SnSSe (P2/m), two-dimensional (2D) nanosheet, 2 layers | HSE06@PBE | calculated band gap 1.42 eV [expt.: SnSSe (alloy, P-3m1): band gap 1.59 eV (nanostructure, diffuse reflectance)]
SbAsI6 (R3) | HSE06@PBE | calculated band gap 2.50 eV